Simulation summary

MS0 run on MoTi5 (space group P-3m1, trigonal) finished: ΔEf = 0.1 eV atom⁻¹
MS0 run on CoTi5Si2 (space group P-4m2, tetragonal) finished: cell volume per atom = 14 Å3/atom
r²SCAN run on Bi3Mg4Rb (space group P4/mmm, tetragonal) finished: cell volume per atom = 33 Å3/atom
HSE06+D3(BJ) run on C16H12N2O8PtS4 (space group P-1, triclinic), P = 8 GPa (remark: without LO-TO splitting) finished: highest phonon wavenumber at q = 0 (without LO–TO splitting) = 3314 cm-1
TPSS run on A15 AuTa3, under uniaxial strain of +2.4% in the [110] direction finished: average DOS within approximately ±0.2 eV of the Fermi level = 1.449 states/eV per atom
rev-vdW-DF2 run on NbZrSe2Te2 (space group P-3m1, trigonal) finished: lowest zone-center optical phonon frequency (negative if imaginary) = 26.88 cm-1
TM run on Pb2ZnPt2 (space group P-3m1, trigonal), lattice parameters set to Pt2ZnGa2 values finished: average DOS within approximately ±0.2 eV of the Fermi level = 0.415 states/eV per atom
PBEsol run on InAgTe2 (space group I-42d, tetragonal) finished: bulk modulus = 45 GPa [experiment: bulk modulus 29.6 GPa (chalcopyrite)]
BEEF-vdW run on CuNa2SbS4 (space group Amm2, orthorhombic) finished: average DOS within approximately ±0.4 eV of the Fermi level = 0.585 states/eV per atom
HSE06+D3(BJ) run on SnHfSe2Te2 (space group P3m1, trigonal), P = 6 GPa finished: average DOS within approximately ±0.4 eV of the Fermi level = 0.178 states/eV per atom
PBEsol+DMFT run on C40 TiSi2, P = 3 GPa finished: largest long-lived d-shell local moment in the paramagnetic state = 0.113 μB, max. d-shell μ_inst = 1.637 μB, quasiparticle mass enhancement 1/Z = 1.093
PBEsol run on Au2NaK3Sb2 (space group Pm, monoclinic) finished: bulk modulus = 21 GPa
LDA (VWN) run on cubic Al3Pu (remark: not the ground state; doubtful) finished: total magnetic moment per atom = 1.3 μB/atom
HLE16 run on InNaP (space group P-1, triclinic) finished: calculated band gap = 1.1 eV
PBEsol run on Cu4PtAl5 (space group P4/mmm) finished: average DOS within approximately ±0.2 eV of the Fermi level = 0.246 states/eV per atom
HSE06 run on Be2Zn3S3Te2 (space group R3m), +3.6% shear strain between [0001] and [1-100] finished: average nearest-neighbor distance = 2.301 angstrom, shortest Be nearest-neighbour distance = 2.074 angstrom, distance from beryllium to the furthest atom in its first coordination sphere = 2.417 angstrom
PET-OMAD-S (machine-learned potential) run on MgMoN2 (space group P3m1), P3m1 order with 25% unlike pairs finished: Hill-averaged shear modulus GH = 112.5 GPa, E_Hill = 289.7 GPa, max. Γ phonon freq. (computed cell) = 779.9 cm-1, energy difference ΔE with respect to the P63/mmc ordered configuration = 411.5 meV atom⁻¹, Poisson's ratio (Hill) = 0.288, polycrystalline P-wave velocity = 7.766 km/s
optB88-vdW run on Al4BAs3Sb2 (space group Cm, monoclinic) (remark: doubtful: it includes the strain energy of another functional's geometry) finished: ΔEf = -0.3 eV atom⁻¹
PBEsol run on Cd2PbSeTe2 (space group P3m1, trigonal) finished: effective mass of electrons = 0.18 m_e
r²SCAN run on Ni3Co4Ag (space group P3m1, trigonal) finished: calculated band gap = 0.0 eV
PBEsol run on Hf2NiCu3AlGa (space group P3m1), +2.25% biaxial strain in the (0001) plane finished: average DOS within approximately ±0.4 eV of the Fermi level = 0.428 states/eV per atom, strain energy per atom = 13.58 meV atom⁻¹, mean in-plane normal stress in the tension-positive convention = 6.509 GPa
PBEsol run on Cr2LaSi2 (space group I4/mmm, tetragonal) (remark: not the ground state) finished: volumetric mass density = 5.712 g/cm3, average nearest-neighbor distance = 2.565 angstrom, cell parameter a = 4.109 angstrom, c = 10.30 angstrom, average distance from the La site to its 16 nearest neighbors = 3.242 angstrom
MACE-MPA-0 (machine-learned potential) run on NiCo4RhCu2 (space group P4/mmm, tetragonal) finished: ΔEf = 0.1 eV atom⁻¹
r²SCAN run on alpha-Pd3Nb finished: cell parameter a = 3.905 angstrom, c = 8.028 angstrom, volumetric mass density = 11.18 g/cm3, average nearest-neighbor distance = 2.761 angstrom, shortest Pd nearest-neighbour distance = 2.761 angstrom, distance from palladium to the furthest atom in its first coordination sphere = 2.800 angstrom [experiment: a = 3.87, c = 7.96 Å (diffraction)]
PBEsol run on RhIrMnHf (space group F-43m, cubic) finished: ΘD (elastic) = 295.9 K
rev-vdW-DF2 run on TiVPtS6 (space group Cm), -2% biaxial strain in the (010) plane finished: largest local magnetic moment (spin contribution) = 0.917 μB, strain energy per atom = 5.255 meV atom⁻¹, mean in-plane normal stress in the tension-positive convention = -2.214 GPa
r2SCAN+rVV10 run on C4H11NO2S (space group Pmn21, orthorhombic) finished: directionally averaged hole effective mass (harmonic mean) = 1.493 m_e
mTASK run on Mg4RbSb3 (space group P4/mmm, tetragonal), under uniaxial strain of -0.5% in the [001] direction finished: directionally averaged hole effective mass (harmonic mean) = 0.586 m_e
HSE06 run on GeBiSbTe4, freestanding sheet, +2.4% in-plane biaxial strain finished: calculated direct gap Eg,dir = 0.656 eV, strain energy per atom = 8.046 meV atom⁻¹, mean in-plane 2D stress (positive = tensile) = 2.352 N/m
r²SCAN run on wurtzite MgTe (space group P63mc) finished: bulk modulus = 38 GPa
HSE06 run on Cd4Te3S (space group Amm2, orthorhombic) finished: calculated band gap = 1.3 eV
PBEsol run on Li10SiP2Se12 (space group P42mc) finished: effective mass of electrons = 0.43 m_e